First-principles data

TiSnBa2O6 (Fm-3m), Sc_{Ti}, substitution level 1/4 / r2SCAN / calculated widest gap in the density of states around EF 3.372 eV / calculated gap between the highest occupied and lowest unoccupied levels 0.000 eV
ScIn2AlO6 (C2/m), Lu substituting for Sc, 1 in 4 / EV93 / calculated widest gap in the density of states around EF 1.953 eV / calculated gap between the highest occupied and lowest unoccupied levels 1.953 eV
SrHOBr (P63mc), Cl_{O}, substitution level 1/8 / PBE0 / calculated widest gap in the density of states around EF 3.855 eV / calculated gap between the highest occupied and lowest unoccupied levels 3.855 eV / cell spin magnetic moment 1 Bohr magnetons
ordered Cd0.5Zn0.5S (Cm), V_{Cd}^0 (site 2 of 2), 32 atoms per supercell / HISS / calculated widest gap in the density of states around EF 2.331 eV / calculated gap between the highest occupied and lowest unoccupied levels 0.222 eV / maximum local spin moment 0.473 Bohr magnetons
Ba2GeO2Te2 (P21/m) / HSE06 / calculated widest gap in the density of states around EF 1.772 eV / calculated gap between the highest occupied and lowest unoccupied levels 1.772 eV
TlP5 (Pmc21), Si substituting for P (site 4 of 8), 1 in 20 / DD-RSH-CAM / calculated widest gap in the density of states around EF 0.413 eV / calculated gap between the highest occupied and lowest unoccupied levels 0.000 eV
TaAt4 (C2/m), S substituting for At (site 3 of 3), 1 in 24 / TM / calculated widest gap in the density of states around EF 0.237 eV / calculated gap between the highest occupied and lowest unoccupied levels 0.000 eV
LiNbO3-type zinc metatitanate (R3c), Bi_{Ti}, substitution level 1/8 / HSE06 / calculated widest gap in the density of states around EF 1.663 eV / calculated gap between the highest occupied and lowest unoccupied levels 0.843 eV / cell spin magnetic moment 1 Bohr magnetons / maximum local spin moment 0.197 Bohr magnetons [expt.: undoped ZnTiO3 (R-3): band gap 3.1 eV]
LaVO4 (P21/c) / AM05+U / calculated widest gap in the density of states around EF 3.778 eV / calculated gap between the highest occupied and lowest unoccupied levels 3.778 eV [expt.: band gap 3.4 eV (monoclinic monazite, powder, 300 K, diffuse reflectance)]
Sn2Ge3Si7 (Pm), neutral Ge-on-Si antisite (site 4 of 7), 24-atom cell / DD-r2SCANH / calculated widest gap in the density of states around EF 0.784 eV / calculated gap between the highest occupied and lowest unoccupied levels 0.784 eV
ordered CdGe0.5Si0.5P2 (I-4), Hg_{Cd} (site 2 of 2), substitution level 1/10 / r2SCANh / calculated widest gap in the density of states around EF 2.085 eV / calculated gap between the highest occupied and lowest unoccupied levels 2.085 eV
CuMgKS2 (P-1), As_{S}, substitution level 1/12 / LDA / calculated widest gap in the density of states around EF 1.752 eV / calculated gap between the highest occupied and lowest unoccupied levels 0.172 eV
Y4AlSiNO8 (P21/c) / HSE06 / calculated widest gap in the density of states around EF 5.258 eV / calculated gap between the highest occupied and lowest unoccupied levels 5.258 eV [expt.: band gap 4.56 eV (powder, 295 K, diffuse reflectance)]
RbScFeCl6 (P312), neutral Rb interstitial, 27-atom cell / HSE06 / calculated widest gap in the density of states around EF 1.567 eV / calculated gap between the highest occupied and lowest unoccupied levels 1.329 eV / cell spin magnetic moment 11 Bohr magnetons / maximum local spin moment 3.357 Bohr magnetons
stannite HgCu2SiTe4 (I-42m) / TPSSh / calculated widest gap in the density of states around EF 0.650 eV / calculated gap between the highest occupied and lowest unoccupied levels 0.650 eV
PdFr2Se2 (Immm), As_{Se}, substitution level 1/14 / r2SCAN+D3(BJ)-ATM (remark: doubtful) / calculated widest gap in the density of states around EF 0.483 eV